SCAN+rVV10 run on Mg6SO3Se2 (P1), at 6 GPa finished: atomic volume = 15 A^3/atom
PBEsol+D3(BJ) run on α-nitrogen (N), at 4.5 GPa finished: atomic volume = 14 A^3/atom
PET-MAD-S 1.6 (machine-learned potential) run on Cs2BrClF2 (I4mm) finished: atomic volume = 30 A^3/atom
HSE06 hybrid DFT run on MgAuZn2 intermetallic (I4/mmm) finished: atomic volume = 16 A^3/atom
DFT (PBEsol) run on AlSiCN (P3m1), -1.5% (11-20) biaxial strain finished: atomic volume = 10 A^3/atom
DFT-LDA run on Mg2Cd2Zn2Se3S3 (P1) finished: atomic volume = 23 A^3/atom
PET-MAD-S 1.6 (machine-learned potential) run on BaZnOS (P3m1) finished: atomic volume = 21 A^3/atom [observed: BaZnOS (Cmcm): volume 19.47 Å³/atom (240 K, diffraction)]
rVV10 run on GeSn2S6 (R-3) finished: atomic volume = 23 A^3/atom
r2SCAN+rVV10 run on ordered Sn0.25Ge1.75C (P3m1) finished: atomic volume = 16 A^3/atom
PET-OMAD-S (machine-learned potential) run on magnesium scandium tungsten sulfide Mg2ScWS6 (R3) finished: atomic volume = 19 A^3/atom
r2SCAN meta-GGA run on ordered Cs0.5K0.25Rb0.25AuSe (Imm2) finished: atomic volume = 35 A^3/atom
GFN1-xTB (tight binding) run on Ga2Al2P3Sb (C2), at 6 GPa finished: atomic volume = 21 A^3/atom